Simulation summary

When GdAgGe [P-62m] is calculated with r2SCAN, the volume is 21 A^3/atom. When GdAgGe (P-62m) is measured, the volume is 20.92 Å³/atom (diffraction).
We ran MACE-MPA-0 (machine-learned potential) on monoclinic AgZn4 [C2/m] and found that its volume is 15 A^3/atom.